r2SCAN+rVV10 predicts that Pb4SiO4Br4 [P2_1/c, #14] has a volume per atom of 23.3 Å^3/atom. When it is measured, the volume is 23.57 Å³/atom (diffraction). DFT-r2SCAN predicts that potassium periodate (KIO4) [I4_1/a, #88] has a volume per atom of 17.2 Å^3/atom. As measured, it has a volume of 17.49 Å³/atom (diffraction).